{"formula": "YInS2", "sg": "P63/mmc", "xc": "MACE-MPA-0 (machine-learned potential)", "shear modulus (Hill average) [GPa]": 22.81, "Young's modulus (Hill average) [GPa]": 55.51, "elastic constant C11 [GPa]": 71.42, "elastic constant C12 [GPa]": 18.74, "elastic constant C13 [GPa]": 13.41, "elastic constant C33 [GPa]": 61.63}
{"formula": "CrFeB2", "sg": "Amm2", "xc": "r²SCAN", "formation energy [eV per atom]": -0.35}
{"formula": "LaTaNbIr2", "sg": "I-4m2", "xc": "LDA", "remark": "doubtful: it includes the strain energy of another functional's geometry", "formation energy [eV per atom]": -0.48}
{"formula": "Se", "sg": "C2/m", "case": "under an applied pressure of 2 GPa", "xc": "r2SCAN+D3(BJ)", "volume [Å³ per atom]": 26.1, "measured": "Se (P21/c) at ambient pressure: volume = 30.13 Å³/atom (diffraction)"}
{"formula": "SrTiN2", "sg": "I-42d", "xc": "WC", "calculated band gap [eV]": 2.43, "measured": "SrTiN2 (P4/nmm): band gap = 1.63 eV (polycrystal, optical absorption edge)"}
{"formula": "HfAuCu4", "sg": "F-43m", "xc": "r²SCAN", "lattice constant a [Å]": 6.889, "density [g/cm³]": 12.79, "mean distance to the nearest neighbour [Å]": 2.573, "shortest distance from Hf to its first shell of neighbours [Å]": 2.856, "longest distance from Hf to its first shell of neighbours [Å]": 2.983}
{"formula": "PtGe2", "sg": "Pnnm", "case": "biaxially strained by +1% in the (001) plane", "xc": "r2SCAN+SOC", "density of states within about 0.2 eV of the Fermi level [states/eV per atom]": 0.353}
{"formula": "BaAuAs", "sg": "P-6m2", "xc": "optB88-vdW", "density of states within about 0.4 eV of the Fermi level [states/eV per atom]": 0.130}
{"formula": "RhPt2Zn", "sg": "Cmmm", "xc": "PET-OMat-S (machine-learned potential)", "shear modulus (Hill average) [GPa]": 84.49, "Young's modulus (Hill average) [GPa]": 223.1, "Poisson's ratio (Hill average)": 0.320, "longitudinal speed of sound in a polycrystal [km/s]": 4.505, "transverse speed of sound in a polycrystal [km/s]": 2.316, "elastic Debye temperature [K]": 315.1}
{"formula": "MgLaAgP2", "sg": "P3m1", "xc": "PBEsol", "volume [Å³ per atom]": 21.3}
{"formula": "LaCoAl", "sg": "C2/m", "xc": "MS-PBEl", "remark": "doubtful: it includes the strain energy of another functional's geometry", "formation energy [eV per atom]": -0.36}
{"formula": "Ta6RuCo", "sg": "Pm-3", "xc": "r2SCAN+rVV10", "calculated band gap [eV]": 0.00}